Formula & Symmetry & Functional & Result & lab value \\
\hline
tetragonal BiCdClO$_2$ & I4mm & r2SCAN+rVV10 & cell volume per atom 18 Å3/atom & BiCdClO2 (P21/m): volume = 18.65 Å³/atom (293 K, diffraction) \\
ThV2O6 & C2/m & r2SCAN meta-GGA & formation energy -3.1 eV atom⁻¹ & - \\